Computed values

| Crystal | Symmetry | System | Method | Remark | Electron affinity [eV] | lab value |
|---|---|---|---|---|---|---|
| silver copper sulfide(010) slab | Cmcm | 10.1 Å thick layer | r2SCAN meta-GGA | - | 4.36 | - |
| rock salt lead telluride(110) slab | - | 11.5 Å thick layer | vdW-DF2 | - | 4.36 | PbTe (Fm-3m): electron affinity 4.7 eV |
| TiO2(B) | C2/m | (001) surface, 6.3 Å film | DFT-LDA | - | 4.48 | TiO2 (phase not stated): electron affinity 4.1 eV |
| Y3In2N5(11-20) slab | R-3m | 6.9 Å thick layer | GGA-PBE | - | 3.08 | - |
| GST124 | R3m | nanosheet, 1L | DFT-LDA | doubtful | 4.91 | - |
| Pb2SO | - | nanosheet | RPBE | - | 2.33 | - |
| orthorhombic ZnSiN2 | Pna21 | (100) surface, 10.5 Å film | DFT-LDA | - | 3.46 | - |
| ordered Hf0.5Zr0.5O2(001) slab | P2_1 | 10.4 Å thick layer | WC | - | 0.86 | - |
| 4H-silicon carbide(10-10) slab | P6_3mc | 5.3 Å film with H-terminated surfaces | PBE0@PBE | - | 1.22 | - |
| Cd2ZnS2Se(010) slab | Imm2 | 6.1 Å thick layer | PBEsol+D3(BJ) | - | 3.89 | - |
| ordered Ti0.5Zr0.5O2(100) slab | P-42_1m | 9.5 Å thick layer | GGA-PBE | - | 4.52 | - |
| silicon-III(110) slab | - | 4.7 Å film with H-terminated surfaces | HSE06 hybrid DFT | - | 2.66 | - |
| BiVC2 | P63mc | sheet, 2 layers | DFT-LDA | doubtful | 6.10 | - |
| alpha-tin monoxide | - | nanosheet, 2-layer slab | PBE+D3 | - | 3.37 | SnO (P4/nmm): electron affinity 3.8 eV (printed film about 4 nm thick, UPS) |
| antimonselite (antimony triselenide) | - | nanosheet, 2-layer slab | TPSS | - | 4.23 | Sb2Se3 (Pnma): electron affinity 4.15 eV |
| SiH | P-3m1 | nanosheet, 4-layer slab | HSE06@PBE | - | 2.74 | - |
| GeSi3 | C2/m | (100) surface, 12.6 Å film, hydrogen-capped | DFT-LDA | - | 4.02 | - |
| ordered SrClBr0.5I0.5(11-20) slab | R3m | 4.8 Å thick layer | HSE06@PBE | - | 1.99 | - |
| lutetium fluoride(11-20) slab | P-3m1 | 3.9 Å thick layer | GGA-PBEsol | - | 2.36 | - |
| Ba2HfO4(001) slab | I4/mmm | 6.8 Å thick layer | GGA-PBE | - | 1.09 | - |
| BaHCl | - | (100) film, about 9 Å thick, with Ca for the outermost Ba | RPBE | - | 1.87 | - |
| CdZn2SeTe2(11-20) slab | P3m1 | 8.5 Å thick layer | PBE+D3 | - | 3.69 | - |
| antifluorite potassium hexabromoplatinate(111) slab | - | 11.5 Å thick layer | DFT-LDA | - | 5.28 | - |
| tungstenite (tungsten disulfide) | P6_3/mmc | nanosheet, 1L | rev-vdW-DF2 | - | 4.04 | WS2 (R3m): electron affinity 3.62 eV (film, 1 layer, inverse photoemission with UPS) |
| In2Sb2Te5Se | - | sheet | HSE06 hybrid DFT | doubtful | 4.82 | - |
| indium phosphide | - | (110) slab, approximately 8 Å thick, with N on the outermost P sites | PW91 | - | 4.65 | - |
| BiSbTe3 | - | nanosheet | LAK | - | 4.14 | - |
| ordered Cd0.5Hg0.5Te(11-20) slab | P3m1 | 11.7 Å thick layer | PW91 | - | 4.15 | - |
| MgCdZnTe3(11-20) slab | P3m1 | 9.1 Å thick layer | GGA-PBE | - | 3.69 | - |
| matlockite-type yttrium oxychloride(100) slab | - | 5.9 Å thick layer | GGA-PBE | - | 3.21 | - |
| rock-salt MgS | Fm-3m | (110) surface, 5.5 Å film | PW91 | - | 3.93 | - |
| calcium bromide | - | (001) slab, approximately 11 Å thick, with Sn on the outermost Ca sites | GGA-PBE | - | 3.28 | - |